Calculated properties

vanadium pentoxide (P2$_{1}$/m, monoclinic) / r2SCAN+rVV10 / cell volume per atom 13 A^3/atom; vs measured: V2O5 (Pmmn): volume = 12.65 Å³/atom (diffraction)
CaN2 (I4/mmm) / DFT-PBE / cell volume per atom 13 A^3/atom
Sc$_{4}$SnS$_{3}$ (P-6m2, hexagonal) / DFT-PBE / cell volume per atom 19 A^3/atom
RbSbO$_{3}$ (R-3, rhombohedral) / DFT-r2SCAN / cell volume per atom 17 A^3/atom